Computed values

HSE06 hybrid DFT predicts that a film, in (111) orientation, of Cs2GeCl6 (approximately 11 Å thick, with Li on the outermost Cs sites) has an electron affinity χ of 5.38 eV.
DFT-LDA predicts that Hf4CN3 [Pm-3m, no. 221] has a mass density of 14.06 g/cc, a nearest-neighbor distance averaged over all atoms of 2.246 Å, a cell length a of 4.493 Å, a mean nearest-neighbour (NN) distance of nitrogen for a coordination number of 6 of 2.246 Å and a mean nearest-neighbour (NN) distance of carbon for a coordination number of 6 of 2.246 Å.
HSEsol gives WMoS3Te [P3m1, no. 156] (-1.5% biaxial strain in the (0001) plane, indexed on the ordered cell) a calculated largest gap near EF of 0.968 eV and a calculated ε(lowest unoccupied) − ε(highest occupied) of 0.968 eV.
r2SCAN meta-GGA gives In2Al2Se5S [C2, no. 5] (remark: doubtful: it includes the strain energy of another functional's geometry) a formation energy of -0.79 eV per atom.
DFT (PBE) gives CuAsN2 [I-42d, no. 122] (remark: doubtful: it includes the strain energy of another functional's geometry) a formation energy of 0.59 eV per atom.
r2SCAN meta-GGA gives a neutral Au vacancy in L12 Pd3Au [Pm-3m] (32-atom cell) (remark: doubtful) a density of states within about 0.4 eV of the Fermi energy of 1.112 states/eV per atom.
DFT (PBEsol) predicts that the Zn_Al defect in AlNbO4 [Pnc2, no. 30] (substituted fraction x = 1/4) (remark: doubtful) has a calculated largest gap near EF of 2.928 eV and a calculated ε(lowest unoccupied) − ε(highest occupied) of 0.126 eV.
HSE06@PBE gives a 2D sheet of rhombohedral Bi2Se3 (thickness of 2 layers) an electron affinity χ of 4.94 eV.
rev-vdW-DF2 predicts that a 2D sheet of α-SnSe [Pnma, no. 62] (thickness of 2 layers) has an ionization potential (IP) of 4.54 eV. In experiments on SnSe (orthorhombic (GeS-type, Pnma)), the ionisation energy is 4.92 eV ((100) face, XPS secondary cut-off).
PBE0@PBE gives the (010) facet of Al5InN6 [C2/m, no. 12] (slab thickness = 13.3 Å) a calculated direct band gap of 2.142 eV.
PBE+U predicts that the (110) facet of HfTiO4 [C2/m, no. 12] (slab thickness = 7.2 Å) has an ionization potential (IP) of 7.27 eV.
DFT-LDA predicts that the P_C defect in rock-salt HfC (substituted fraction x = 1/16) (remark: doubtful: it includes the strain energy of another functional's geometry) has a ΔE_sub of 0.51 eV.
r2SCAN meta-GGA gives LaCe2Ir9 [R3m, no. 160] a mass density of 16.43 g/cc, a nearest-neighbor distance averaged over all atoms of 2.755 Å, a cell length a of 5.317 Å, a c-axis length of 26.61 Å, a mean nearest-neighbour (NN) distance of lanthanum for a coordination number of 16 of 3.248 Å and a mean nearest-neighbour (NN) distance of cerium for a coordination number of 16 of 3.269 Å.
DFT-LDA predicts that the (100) facet of CaPd2As2 [I4/mmm, no. 139] (slab thickness = 4.3 Å) has a vacuum work function of 4.18 eV.
DFT (PBEsol) gives the (100) facet of V2SeS [Pmmn, no. 59] (slab thickness = 8.0 Å) a surface energy σ of 1.23 J/m².
HSE03 predicts that B4As2BiSb [P-42m, no. 111] has a calculated band gap of 1.03 eV.